Calculations on the (100) facet of GaScO3 (space group C2/m) (d_slab = 19.0 Å) with DFT (PBE) yield a computed VBM–CBM gap of 3.42 eV. Calculations on the (100) facet of WGe2 (space group I4/mmm) (d_slab = 14.9 Å) with DFT (r2SCAN) yield a computed VBM–CBM gap of 0.00 eV. Calculations on the (100) facet of ordered SnS0.5Se0.5 (space group Pmn2_1) (d_slab = 6.2 Å) with hybrid DFT (HSE06) yield a computed VBM–CBM gap of 1.22 eV. With hybrid DFT (HSE06), we obtain for ZnTe (space group F-43m) a computed VBM–CBM gap of 2.07 eV. In the lab, it shows a band gap of 2.3 eV (zincblende). With r2SCAN+D3(BJ)-ATM, we obtain for NaLi3H4 (space group Pm-3m) a computed VBM–CBM gap of 4.10 eV. Calculations on the (11-20) facet of ordered Sn1.5Ge0.5C (space group P3m1) (d_slab = 3.8 Å) with DFT (PBEsol) yield a computed VBM–CBM gap of 0.55 eV. With DFT (PBEsol), we obtain for the (100) facet of SrCu2Ge2 (space group I4/mmm) (d_slab = 4.2 Å) a computed VBM–CBM gap of 0.00 eV. Calculations on hexagonal GeSb2Te4 (space group R-3m) with DFT (PBE) yield a computed VBM–CBM gap of 0.00 eV. Calculations on In5AlN6 (space group P31m) with DFT (PBEsol) yield a computed VBM–CBM gap of 0.28 eV. Calculations on the (110) surface of YScN2 (space group P4/mmm) (9.5 Å film) with hybrid DFT (HSE06) yield a computed VBM–CBM gap of 1.14 eV. With PBEsol+SOC, we obtain for the (0001) facet of hexagonal close-packed Zr (d_slab = 10.2 Å) a computed VBM–CBM gap of 0.00 eV. As measured, bulk Zr (P63/mmc) has a band gap of 0 eV (a metal, no gap). Calculations on the (001) facet of NiS (space group Fm-3m) (d_slab = 14.0 Å) with DFT (LDA) yield a computed VBM–CBM gap of 0.00 eV. When bulk NiS (hexagonal NiAs-type, low-temperature phase, P63/mmc) is measured, the band gap is 0.15 eV (single crystal, optical reflectivity). With DFT (PBE), we obtain for the (100) surface of TaV (space group Cmmm) (9.7 Å film) a computed VBM–CBM gap of 0.00 eV. Calculations on a 2D form of orthorhombic GeSe (4-layer stack) with r2SCAN+rVV10 yield a computed VBM–CBM gap of 1.01 eV. In the lab, GeSe (Pnma) shows a band gap of 1.26 eV (nanostructure, 4 layers, diffuse reflectance). With DFT (LDA), we obtain for the (11-20) facet of ordered Sn0.25Si0.75 (space group P3m1) (8.1 Å layer with hydrogen surface passivation) a computed VBM–CBM gap of 1.46 eV. With hybrid DFT (HSE06), we obtain for ZnCdO2 (space group P-4m2) a computed VBM–CBM gap of 1.45 eV. With HSE06@PBE, we obtain for the (11-20) facet of KO3Cl phase II (d_slab = 11.4 Å) a computed VBM–CBM gap of 6.75 eV. As measured, bulk KO3Cl (P21/m) has a band gap of 8.0 eV (reflection and photoemission yield spectra). With DFT (PBEsol), we obtain for the (100) surface of TaP2 (space group C2/m) (11.6 Å film) a computed VBM–CBM gap of 0.00 eV. With DFT (LDA), we obtain for ordered Si0.125Ge0.875 (space group P-43m) a computed VBM–CBM gap of 0.24 eV. With hybrid DFT (HSE06), we obtain for a sheet of Bi2SbAsS3Te3 a computed VBM–CBM gap of 1.21 eV. Calculations on 3R-WS2 (space group R3m) with GLLB-SC yield a computed VBM–CBM gap of 1.38 eV. Experimentally, it has an optical gap of 2.07 eV (3R). Calculations on CuGaS2 (space group P3m1) with DFT (PBEsol) yield a computed VBM–CBM gap of 0.00 eV. In experiments on CuGaS2 (chalcopyrite, I-42d), the band gap is 2.4 eV (direct). With hybrid DFT (HSE06), we obtain for ordered InSb0.5As0.5 (space group P-4m2) a computed VBM–CBM gap of 0.18 eV. In the lab, InSb0.5As0.5 (alloy, zinc blende, F-43m) shows a band gap of 0.11 eV (film, 5 K, magneto-infrared transmission). With HSE06@PBE, we obtain for a 2D form of ZnPS3 (space group C2/m) (3-layer stack) a computed VBM–CBM gap of 3.22 eV. As measured, bulk ZnPS3 (C2/m) has a band gap of 3.4 eV. Calculations on the (100) facet of BaTe3 (space group P-42_1m) (d_slab = 11.9 Å) with hybrid DFT (HSE06) yield a computed VBM–CBM gap of 1.51 eV. Calculations on a 2D form of WSSe (space group P-3m1) (2-layer stack) with HSE06@PBE yield a computed VBM–CBM gap of 1.71 eV. Measurements on WSSe (P3m1) find an optical gap of 1.84 eV (film, 1 layer, photoluminescence band centre). Calculations on the (001) facet of ordered Zr0.4Ti0.6N (space group C2/m) (d_slab = 4.9 Å) with DFT (PBEsol) yield a computed VBM–CBM gap of 0.00 eV. With DFT (PBEsol), we obtain for the (100) facet of ordered Ge0.5Si0.5O2 (space group P2_1) (d_slab = 4.3 Å) a computed VBM–CBM gap of 4.24 eV. Calculations on the (11-20) facet of CoAl (space group R-3m) (d_slab = 5.4 Å) with DFT (LDA) yield a computed VBM–CBM gap of 0.00 eV. In experiments on bulk CoAl (Pm-3m), the band gap is 0 eV (metallic, no gap). With LDA (VWN), we obtain for the (0001) facet of epsilon-Fe (d_slab = 5.8 Å) (remark: doubtful) a computed VBM–CBM gap of 0.00 eV. As measured, bulk Fe (Im-3m) has a band gap of 0 eV (a metal, no gap). With DFT (PBE), we obtain for ordered Mg0.25Zn0.75Te (space group P-43m) a computed VBM–CBM gap of 1.24 eV. Measurements on Mg0.25Zn0.75Te (alloy, F-43m) find a band gap of 2.4 eV (UV-vis-NIR transmittance). With PBE0@PBE, we obtain for BiInSe3 (space group R3m) a computed VBM–CBM gap of 1.33 eV. In experiments on BiInSe3 (alloy, R-3m), the band gap is 0.85 eV (film, optical).